First-principles data

CHGNet 0.3.0 (machine-learned potential) run on T2-phase NaNbO3 finished: cell volume per atom = 12.5 A^3/atom [measured: NaNbO3 (Pbcm): volume = 11.92 Å³/atom (diffraction)]